{"formula": "alpha′-Ag3In", "sg": "Pm-3m", "xc": "DFT-LDA", "volume [Å³/atom]": 17, "expt.": "volume = 17.79 Å³/atom (diffraction)"}
{"formula": "K3WO3F3", "sg": "R3", "xc": "CHGNet 0.3.0 (machine-learned potential)", "shear modulus (Hill average) [GPa]": 10.59, "Young's modulus (Hill average) [GPa]": 27.73, "elastic constant C11 [GPa]": 46.92, "elastic constant C12 [GPa]": 23.59, "elastic constant C13 [GPa]": 18.98, "elastic constant C33 [GPa]": 22.70}
{"formula": "MgPb4Se3S2", "sg": "Immm", "xc": "PET-MAD-S 1.6 (machine-learned potential)", "volume [Å³/atom]": 27}
{"formula": "rhombohedral PbZn4SSe4", "sg": "R3m", "xc": "HSE", "energy of formation [eV/atom]": -0.7}